Computed values

When monoclinic PdAu<sub>2</sub>AgCu<sub>2</sub>Sn<sub>2</sub> [Pm] is calculated with PET-OMAD-S (machine-learned potential), the bulk modulus K is 112 GPa.

When zinc-blende AlP is calculated with DFT-PBE, the bulk modulus K is 83 GPa. When it is measured, the bulk modulus is 95 GPa.

We ran MACE-MPA-0+D3(BJ) (machine-learned potential) on zinc-blende InP [F-43m] and found that its bulk modulus K is 72 GPa. Measurements on it find a bulk modulus of 71.1 GPa.

We ran SevenNet-0+D3(BJ) (machine-learned potential) on La3YZr4O14 [R-3m] and found that its bulk modulus K is 162 GPa.

When trigonal Cd<sub>2</sub>HgSe<sub>2</sub>S [P3m1] is calculated with PET-OMat-S (machine-learned potential), the bulk modulus K is 45 GPa.

We ran DFT-PBE on rhombohedral In<sub>4</sub>Al<sub>3</sub>GaO<sub>12</sub> [R3] and found that its bulk modulus K is 166 GPa.

We ran SevenNet-0 (machine-learned potential) on rhombohedral TiAl<sub>3</sub>O<sub>6</sub> [R3] and found that its bulk modulus K is 198 GPa.

When diamond cubic Si [Fd-3m] is calculated with PET-OMat-S (machine-learned potential), the bulk modulus K is 87 GPa. Experimentally, Si (Fd-3m) has a bulk modulus of 98 GPa (isothermal).

When rhombohedral MgZnSi<sub>2</sub>O<sub>6</sub> [R3] is calculated with rigid-ion Morse (force field), the bulk modulus K is 194 GPa.

When Mn2GaAl [Pmmm] is calculated with PET-OMat-S (machine-learned potential), the bulk modulus K is 125 GPa.

We ran DFT-PBE on tetragonal CoCuAl<sub>2</sub> [P4/mmm] and found that its bulk modulus K is 142 GPa.

We ran PET-OMAD-S+D3(BJ) (machine-learned potential) on orthorhombic B<sub>4</sub>Al<sub>4</sub>P<sub>6</sub>SbAs [Imm2] and found that its bulk modulus K is 106 GPa.

We ran r2SCAN+D3(BJ) on bcc Mg and found that its bulk modulus K is 41 GPa. In the lab, Mg (P63/mmc) shows a bulk modulus of 34 GPa (polycrystal, 293 K).

We ran PBEsol+D3(BJ) on Al4As3P [P-43m] and found that its bulk modulus K is 80 GPa.

When cubic Al<sub>4</sub>AsSb<sub>3</sub> [P-43m] is calculated with DFT-PBEsol, the bulk modulus K is 58 GPa.

We ran DFT-PBE on orthorhombic Mg<sub>5</sub>Al<sub>2</sub>Zn [Amm2] and found that its bulk modulus K is 46 GPa.